formula & space group & case & experimental value & functional & remark & result \\
\hline
PtBr$_2$ (platinum(II) bromide) & P2$_1$/c, monoclinic & - & PtBr2 (phase not stated): formation enthalpy = -82 kJ/mol (298 K) & r2SCAN+SOC & doubtful: it includes the strain energy of another functional's geometry & formation energy per atom -0.40 eV atom⁻¹ \\
Hf$_4$RhIn & P4/mmm, tetragonal & - & - & PET-MAD-S 1.6 (machine-learned potential) & - & cell volume per atom 20.4 A^3/atom \\
RhPdZnAl & P4mm, tetragonal & - & - & r²SCAN & doubtful & Drude plasma energy ħω_p along the c axis 4.691 eV \\
Sc$_3$O & R-3c, rhombohedral & - & - & HSE & - & computed E$_g$ 0.00 eV \\
B1 quicklime & - & - & highest zone-centre phonon = 295 cm⁻¹ (infrared dielectric response) & N12 & without LO-TO splitting & highest-frequency Γ mode without LO–TO splitting 267 1/cm \\
Co$_2$AgAl & P3m1, trigonal & +1% uniaxial strain parallel to [1-100] & - & r²SCAN & - & N(E) within ~0.2 eV of E$_F$ 0.438 states/eV per atom; avg. Fermi velocity v$_F$ 4.247 10⁵ m/s; spin polarization ratio near the Fermi energy -36.02 %; largest local spin magnetic moment μ$_{spin}$ 2.084 μ_B; elastic strain energy 0.557 meV/atom; stress along the uniaxial loading direction (positive for tension) 1.492 GPa \\
SrPbSn$_2$O$_6$ & Imm2, orthorhombic & - & - & GGA-PBEsol & - & computed E$_g$ 1.45 eV \\
ordered LaCr$_2$Si$_{1.5}$Ge$_{0.5}$C & I4mm, tetragonal & - & - & GGA-PBEsol & - & total magnetic moment per atom 0.08 μ_B/atom \\
Zn$_2$TiPbO$_6$ & R3, rhombohedral & - & - & SevenNet-l3i5+D3(BJ) (machine-learned potential) & - & elastic tensor component C$_{44}$ 49.94 GPa; polycrystalline Poisson's ratio ν (Hill average) 0.344; longitudinal wave velocity of the polycrystalline aggregate 5.836 km/s; S-wave velocity of the polycrystalline material 2.845 km/s; Debye temperature Θ$_D$ from the average sound velocity 422.7 K \\
SrAu$_3$ & R-3m, rhombohedral & in the SrZn$_3$ lattice & - & GGA-PBEsol & - & resistivity–mean free path product in the basal plane 16.24 10⁻¹⁶ Ω m²; c-axis resistivity–mean free path product 44.11 10⁻¹⁶ Ω m² \\
Mg$_2$Cu$_3$As & R-3m, rhombohedral & - & - & HSE & - & cell volume per atom 15.2 A^3/atom \\
Cd5MgSe4Te2 & P3m1 & - & - & r²SCAN & - & lowest q = 0 optical phonon frequency ν$_{opt}$ (minus sign if imaginary) 20.34 1/cm; orientation-averaged phonon thermal conductivity at room temperature 3.547 W/m·K; phonon thermal conductivity κ$_{ph}$ in the plane normal to c at room temperature 4.070 W/m·K; orientation-averaged phonon thermal conductivity at room temperature for isotopically pure material 3.611 W/m·K \\
CaPdPtGa$_2$ & I-4m2, tetragonal & - & - & DFT-LDA & - & N(E) within ~0.2 eV of E$_F$ 0.421 states/eV per atom \\
V$_3$Te$_2$ & I4/mmm, tetragonal & - & - & r2SCAN+D3(BJ) & - & cell volume per atom 18.9 A^3/atom \\
BaScGaTe4 & P-42m & - & - & GGA-PBEsol & without LO-TO splitting & highest-frequency Γ mode without LO–TO splitting 259 1/cm \\
SrHSI & P6$_3$mc, hexagonal & in the SrHSBr lattice & - & GGA-PBEsol & doubtful: it relaxed to a cell whose proportions differ from the given one's by over 8% & lowest q = 0 optical phonon frequency ν$_{opt}$ (minus sign if imaginary) 43.52 1/cm \\
LaCu$_2$Zn$_2$B & P4/mmm, tetragonal & - & - & GGA-PBEsol & - & lowest q = 0 optical phonon frequency ν$_{opt}$ (minus sign if imaginary) -88.61 1/cm \\
ordered Ta$_{0.25}$Nb$_{0.75}$C & Pm-3m, cubic & - & - & HSE & - & formation energy per atom -0.71 eV atom⁻¹ \\
Ca$_2$PdAuP$_2$ & P-6m2, hexagonal & - & - & GGA-PBEsol & - & cell volume per atom 19.9 A^3/atom \\
BaMoBiO$_6$ & P312, trigonal & - & - & r²SCAN & - & cell volume per atom 16.6 A^3/atom \\
Pb$_3$SnS$_4$ & R-3m, rhombohedral & - & - & r²SCAN & - & lowest q = 0 optical phonon frequency ν$_{opt}$ (minus sign if imaginary) -39.57 1/cm \\
BaNiSn$_3$ & I4mm, tetragonal & (001) in-plane biaxial strain of +2%, no out-of-plane cell relaxation & - & r²SCAN & without LO-TO splitting & highest-frequency Γ mode without LO–TO splitting 178 1/cm \\
Li$_2$CrOCl$_5$ & Cm, monoclinic & - & - & PBEsol+SOC & - & total magnetic moment per atom 0.11 μ_B/atom \\
ordered TiPtGe$_{0.5}$Si$_{0.5}$ & P-4m2, tetragonal & - & - & DFT-LDA & - & computed E$_g$ 0.83 eV \\
SnCN$_2$ & P6$_3$/mmc, hexagonal & - & - & HSE & doubtful & computed E$_g$ 0.45 eV \\
LuCuSn & P6$_3$/mmc, hexagonal & - & - & r²SCAN & - & N(E) within ~0.2 eV of E$_F$ 0.299 states/eV per atom \\
WPd$_3$ & I4/mmm, tetragonal & under uniaxial strain of +2% in the [110] direction, other dimensions fixed & - & EAM (force field) & without LO-TO splitting & highest-frequency Γ mode without LO–TO splitting 186 1/cm \\
CaRuRhP2 & I-4m2 & - & - & r²SCAN & - & crystallographic density D$_x$ 6.429 g cm⁻³; average nearest-neighbour interatomic distance 2.498 Å; length of lattice vector a 4.002 Å; lattice parameter c 9.867 Å; mean Ca-site bond distance (CN = 16) 3.132 Å \\
YRu$_2$Zn$_2$C & P4/mmm, tetragonal & - & - & r2SCAN+SOC & - & N(E) within ~0.2 eV of E$_F$ 0.433 states/eV per atom \\
Y2Ni2Ga & Immm & +1.5% biaxial strain in the (001) plane & - & HSE & - & cell volume per atom 18.8 A^3/atom \\
Sr6Te2S3Se & C2 & - & - & GGA-PBEsol & - & longitudinal wave velocity of the polycrystalline aggregate 4.311 km/s; S-wave velocity of the polycrystalline material 2.531 km/s; Debye temperature Θ$_D$ from the average sound velocity 268.2 K \\
NiAu$_2$Zn & Fm-3m, cubic & - & - & HSE & - & N(E) within ~0.2 eV of E$_F$ 0.342 states/eV per atom; avg. Fermi velocity v$_F$ 10.34 10⁵ m/s; G$_{Hill}$ 24.71 GPa; Hill-averaged Young's modulus 70.28 GPa; elastic tensor component C$_{11}$ 150.9 GPa; elastic tensor component C$_{12}$ 149.6 GPa \\